- B2 VRu: GGA-PBEsol average volume per atom 13 Å^3/atom; vs experiment: volume = 13.37 Å³/atom (diffraction)
- SrAl₂ZrO₆ (Imm2): GGA-PBE formation energy from the elements -3.0 eV per atom
- V4FeS8 (F-43m): SevenNet-0 (machine-learned potential) formation energy from the elements -0.8 eV per atom
- RbCuAlN2 (P-4m2): DFT-LDA net magnetic moment μ 0.2 Bohr magnetons per atom